Simulation summary

GaIn3Sc3N7 in R3m, (0001)-plane biaxial strain: +2.25% | PET-OMAD-S (machine-learned potential) | volume: 11.9 Å³/atom
MoCrO6 in P21/m | rev-vdW-DF2 | volume: 12.3 Å³/atom
IrLaGe3 in I4mm, 2 GPa | PBE | volume: 20.0 Å³/atom
WPF in P-6m2 | PBE+D3(BJ) | volume: 14.7 Å³/atom
ordered Ga0.5Al0.5Sb in R3m, -3% strain applied along the [11-20] axis | PBEsol | volume: 28.5 Å³/atom
BiSn in I-4m2 | PBEsol | volume: 30.0 Å³/atom
VMnO4 in Pmn21 | PBE | volume: 10.6 Å³/atom
Nb | r2SCAN | volume: 18.3 Å³/atom; vs observed: volume 17.98 Å³/atom (diffraction)
Mo3W4 in Fmm2 | PET-MAD-S 1.6 (machine-learned potential) | volume: 15.9 Å³/atom
Sb2GaP3 in P3m1 | PBEsol (remark: doubtful: it relaxed to a cell whose proportions differ from the given one's by over 8%) | volume: 26.9 Å³/atom
tetragonal SrHfO3 in I4/mcm | SevenNet-l3i5+D3(BJ) (machine-learned potential) | volume: 13.7 Å³/atom
ordered TaNbCTe0.5S0.5 in Pmm2, +2% strain applied along the [010] axis | PBE | volume: 15.0 Å³/atom
CdSnO3 in Cm | PBE | volume: 13.3 Å³/atom
Hf2Ge in I4/mcm | PET-MAD-S 1.6 (machine-learned potential) | volume: 19.1 Å³/atom
cubic GeTe in Fm-3m | PBE | volume: 27.1 Å³/atom; vs observed: volume 27.16 Å³/atom (diffraction)
ordered Ga1.5Al1.5Sb1.5As0.5Bi in Cm | LDA | volume: 27.8 Å³/atom
ordered Ge0.125Sn0.875 in P-43m | PBEsol | volume: 33.1 Å³/atom
CdI2-type FeBr2 in P-3m1 | rev-vdW-DF2 | volume: 24.2 Å³/atom; vs observed: volume 25.63 Å³/atom (293 K, diffraction)
L12 TaCo3 in Pm-3m | LDA | volume: 11.2 Å³/atom; vs observed: volume 12.36 Å³/atom (diffraction)
NbScSn2O6 in P4/mmm | SevenNet-0 (machine-learned potential) | volume: 13.8 Å³/atom
L10 PtFe in P4/mmm, -4.5% biaxial strain in the (110) plane | PBEsol (remark: not the ground state) | volume: 12.8 Å³/atom; vs observed: unstrained PtFe (P4/mmm): volume 13.70 Å³/atom (diffraction)
Cd2SSe in P1 | LDA | volume: 25.9 Å³/atom
Al3CuAg in P2/m | PBEsol | volume: 16.2 Å³/atom
Hf2Si4CGe5 in P3m1 | PBEsol | volume: 19.0 Å³/atom
Sn2CuPt in P-3m1 | optB86b-vdW | volume: 19.7 Å³/atom
ZnCd5Te6 in P3m1, (11-20)-plane biaxial strain: +0.75% | bond-order (force field) | volume: 33.2 Å³/atom
Co2Zr3Si7 in Cmmm | PBE | volume: 15.0 Å³/atom
ordered TiPtGe0.5Si0.5 in R3m, (11-20)-plane biaxial strain: +1% | PBEsol | volume: 17.1 Å³/atom
PdCo2HfSi4 in Pm | SevenNet-0 (machine-learned potential) | volume: 13.9 Å³/atom
ordered AgTa0.5Nb0.5O3 in R3, (0001)-plane biaxial strain: -2% | PBE | volume: 12.3 Å³/atom
V2PdAgF11 in P-1 | PBE+U | volume: 14.1 Å³/atom
ordered SrZr0.5Hf0.5O3 in Fm-3m | PBEsol | volume: 13.9 Å³/atom